Computed values

Calculations on orthorhombic Al₃Ru₄W (Pmmm) with MS1 yield a V/N of 14 Å3/atom.

With SevenNet-l3i5 (machine-learned potential), we obtain for tetragonal NiPtCo₂Cu₂ (P4/mmm) ((001)-plane biaxial strain: -0.5%) (remark: without LO-TO splitting) a highest phonon wavenumber at q = 0 (without LO–TO splitting) of 305 cm⁻¹.

With HSE06, we obtain for orthorhombic nickel monosilicide (NiSi) (Pmmn) a frequency of the lowest Γ-point optical mode (negative values denote imaginary frequencies) of 184.8 cm⁻¹.

Calculations on NaMgAsO4 (I-4) (at 20 GPa) with r²SCAN yield a static dielectric constant ε_0 of 5.

Calculations on trigonal BiKCsF₆ (P3m1) with mBEEF yield a V/N of 19 Å3/atom.

Calculations on RbNaZn2P2 (P-3m1) with PBEsol yield a frequency of the lowest Γ-point optical mode (negative values denote imaginary frequencies) of 61.40 cm⁻¹.

With HSE06, we obtain for B4N2PAs (P3m1) (remark: doubtful) a theoretical electronic band gap of 0.4 eV.

With HSE06, we obtain for tetragonal SnIn₂Ni₂Sb (P4̄m2) a theoretical electronic band gap of 0.0 eV.

With PBEsol, we obtain for orthorhombic VTiCSi (Pmm2) a V/N of 12 Å3/atom.

With PBEsol, we obtain for hexagonal Rh₃Ta (P6₃/mmc) a V/N of 14 Å3/atom. As measured, Rh3Ta (Pm-3m) has a volume of 14.38 Å³/atom (diffraction).

Calculations on tetragonal PdAuCa₂ (P4/mmm) with r²SCAN yield a stiffness matrix element C13 of 42.48 GPa, a stiffness matrix element C33 of 91.48 GPa, a stiffness matrix element C44 of 27.44 GPa, a ν_H of 0.306, a polycrystalline longitudinal sound velocity of 3.625 km/s and a transverse sound velocity v_t of the polycrystalline aggregate of 1.916 km/s.

With r²SCAN, we obtain for tetragonal Ga₂NAs (P4̄m2) (applied [110]–[001] shear of +1.5%) a frequency of the lowest Γ-point optical mode (negative values denote imaginary frequencies) of 68.62 cm⁻¹.

With optB88-vdW, we obtain for tetragonal Al₄Ti₂Hf (I4/mmm) a ΔH_f of -0.4 eV per atom.

With AM05, we obtain for tetragonal CuYOTe (P4/nmm) (5 GPa) a frequency of the lowest Γ-point optical mode (negative values denote imaginary frequencies) of 67.07 cm⁻¹.

With LDA, we obtain for Ga4SiO8 (C2/m) (remark: doubtful: it includes the strain energy of another functional's geometry) a ΔH_f of -2.4 eV per atom.

With MACE-MPA-0 (machine-learned potential), we obtain for Cd4Zn2Se3STe2 (C2) a ΔH_f of -0.6 eV per atom.